{"formula": "ordered W₀.₇₅Mo₀.₂₅O₃", "sg": "Amm2, orthorhombic", "case": "-2.4% uniaxial strain parallel to [010]", "xc": "DFT (PBE)", "remark": "doubtful", "mh* (harmonic average over directions) [mₑ]": 1.643}
{"formula": "MnCo", "sg": "P-6m2", "xc": "MEAM (force field)", "mean atomic volume [A^3/atom]": 11.5}
{"formula": "cubic cesium calcium bromide", "xc": "WC", "theoretical Eg [eV]": 4.33}
{"formula": "CsAg2I3", "sg": "Cmcm", "xc": "DFT (PBEsol)", "mean atomic volume [A^3/atom]": 38.5, "experiment": "CsAg2I3 (Pnma): volume 39.52 Å³/atom (diffraction)"}
{"formula": "PbSiO₄", "sg": "P2₁, monoclinic", "xc": "DFT (r2SCAN)", "theoretical minimum direct energy gap [eV]": 1.381}
{"formula": "ordered MgS₀.₅Se₀.₅", "sg": "P3m1, trigonal", "xc": "BLYP", "formation energy [eV/atom]": -1.57}
{"formula": "copper peroxide", "sg": "Fd3̄m, cubic", "xc": "DFT (PBEsol)", "magnetic moment [Bohr magnetons per atom]": 0.33}
{"formula": "tin dioxide", "sg": "R32, rhombohedral", "xc": "rigid-ion Morse (force field)", "Hill shear modulus [GPa]": 7.37, "Hill Young's modulus EH [GPa]": 20.44, "single-crystal elastic constant C11 [GPa]": 29.91, "single-crystal elastic constant C12 [GPa]": 19.68, "single-crystal elastic constant C13 [GPa]": 44.33, "single-crystal elastic constant C33 [GPa]": 112.6, "experiment": "SnO2 (P42/mnm): Young's modulus 263 GPa (298 K); SnO2 (cassiterite (rutile structure), P42/mnm): shear modulus 101.8 GPa (298 K, isotropic average)"}
{"formula": "La₂Ni₈AlGa", "sg": "P6̄m2, hexagonal", "xc": "MACE-MPA-0 (machine-learned potential)", "formation energy [eV/atom]": -0.42}
{"formula": "Mn₃Co₃GaGe", "sg": "P4mm, tetragonal", "case": "-1% uniaxial strain parallel to [001]", "xc": "DFT (PBEsol)", "mean transverse strain ε_trans [%]": 0.431}
{"formula": "Ba₂CoSi₂O₇", "sg": "P4̄2₁m, tetragonal", "case": "spin-polarized, FM", "xc": "DFT (PBEsol)", "magnetic moment [Bohr magnetons per atom]": 0.25}
{"formula": "Ga4P2AsSb", "sg": "Cm", "xc": "DFT (r2SCAN)", "lowest q = 0 optical phonon frequency ν_opt (minus sign if imaginary) [cm⁻¹]": 58.27}
{"formula": "MgCd₂BeS₄", "sg": "P3m1, trigonal", "xc": "PET-OMat-S (machine-learned potential)", "incompressibility [GPa]": 57}
{"formula": "Ge₂Si", "sg": "I4̄m2, tetragonal", "case": "+1% biaxial strain parallel to (001)", "xc": "GFN1-xTB (tight binding)", "mean atomic volume [A^3/atom]": 23.8}
{"formula": "VSnS2Se2", "sg": "P-3m1", "xc": "WC", "remark": "doubtful: it includes the strain energy of another functional's geometry", "formation energy [eV/atom]": -0.54}
{"formula": "4H-silicon carbide", "case": "+1% biaxial strain parallel to (0001)", "xc": "GW (G0W0 from PBE)", "theoretical Eg [eV]": 3.05, "experiment": "unstrained SiC (4H, P63mc): band gap 3.23 eV (indirect)"}
{"formula": "La₂RuAlO₆", "sg": "I4/m, tetragonal", "xc": "DFT (PBEsol)", "electronic DOS in a window of about ±0.2 eV centered on the Fermi energy [states/eV per atom]": 0.434, "spin polarization P close to the Fermi level [%]": -82.74, "maximum site-projected spin moment [μB]": 0.703}
{"formula": "Y₃Si₂Br", "sg": "P3̄m1, trigonal", "xc": "DFT (PBEsol)", "electronic DOS in a window of about ±0.2 eV centered on the Fermi energy [states/eV per atom]": 0.332}
{"formula": "L10 PdPt", "xc": "DFT (PBE)", "lowest q = 0 optical phonon frequency ν_opt (minus sign if imaginary) [cm⁻¹]": 140.5}
{"formula": "Ba₂ZrTiO₆", "sg": "P4/mmm, tetragonal", "case": "-1.5% biaxial strain parallel to (110)", "xc": "PET-OMAD-S (machine-learned potential)", "mean atomic volume [A^3/atom]": 13.3}
{"formula": "antimony", "sg": "Pm3̄m, cubic", "case": "starting from the Pm-3m structure", "xc": "PBE+D3(BJ)", "theoretical Eg [eV]": 0.00, "experiment": "Sb (amorphous): band gap 0.1 eV"}
{"formula": "Li₄SrSe₂Br₂", "sg": "P4/mmm, tetragonal", "case": "-0.75% uniaxial strain parallel to [110]", "xc": "PW91", "conduction-band effective mass [mₑ]": 0.61}
{"formula": "Pb₃SeTe₂", "sg": "P3̄m1, trigonal", "xc": "DFT (r2SCAN)", "theoretical minimum direct energy gap [eV]": 0.961}
{"formula": "fct CoPt", "xc": "AM05", "magnetic moment [Bohr magnetons per atom]": 1.10, "experiment": "net moment 1.2 μB/atom"}
{"formula": "ordered Si₀.₅Ge₀.₅", "sg": "R3̄m, rhombohedral", "xc": "hybrid DFT (HSE06)", "theoretical Eg [eV]": 0.99, "experiment": "Si0.5Ge0.5 (alloy, amorphous): optical gap 1.45 eV (film, hydrogenated a-Si,Ge:H, about 50 at.% Ge, glow discharge, Tauc plot)"}
{"formula": "Hf2ZrSe6", "sg": "P-3m1", "xc": "PBE+D3(BJ)", "formation energy [eV/atom]": -1.33}
{"formula": "NiCu₂Zn", "sg": "P4/mmm, tetragonal", "case": "P = 8 GPa", "xc": "PET-OMAD-S (machine-learned potential)", "mean atomic volume [A^3/atom]": 10.9, "experiment": "NiCu2Zn (P4/mmm) at ambient pressure: volume 12.01 Å³/atom (diffraction)"}
{"formula": "CsRbPb₂I₆", "sg": "P4/mmm, tetragonal", "xc": "PBE0", "theoretical minimum direct energy gap [eV]": 2.583}
{"formula": "CuCdVF₆", "sg": "P3̄1c, trigonal", "xc": "PBE+U", "magnetic moment [Bohr magnetons per atom]": 0.22}
{"formula": "wurtzite GaAs", "sg": "P63mc", "xc": "Tersoff (force field)", "single-crystal elastic constant C44 [GPa]": 38.27, "ν (Hill average)": 0.274, "estimated Vickers hardness (empirical correlation) [GPa]": 5.920, "isotropic aggregate VP [km s⁻¹]": 4.863, "S-wave velocity of the polycrystalline material [km s⁻¹]": 2.715, "Debye characteristic temperature from elastic data [K]": 318.4, "experiment": "GaAs (F-43m): Knoop hardness 750 kgf/mm² (300 K), longitudinal speed of sound 5.15 km/s (acoustic velocity for backward Brillouin scattering), transverse speed of sound 3.35 km/s (300 K); GaAs (sphalerite, F-43m): Poisson's ratio 0.29; GaAs (zincblende, F-43m): Debye temperature 355 K"}
{"formula": "Ga₂AlP₃", "sg": "P3m1, trigonal", "case": "+1% biaxial strain parallel to (112̄0)", "xc": "DFT (PBE)", "mean atomic volume [A^3/atom]": 21.2}
{"formula": "ScIn₂AlN₄", "sg": "C2, monoclinic", "xc": "DFT (PBE)", "highest Gamma-point phonon wavenumber of the calculated cell [cm⁻¹]": 631.4, "energy difference ΔE with respect to the Pmmm ordered configuration [meV/atom]": -28.97, "mh* (harmonic average over directions) [mₑ]": 0.747}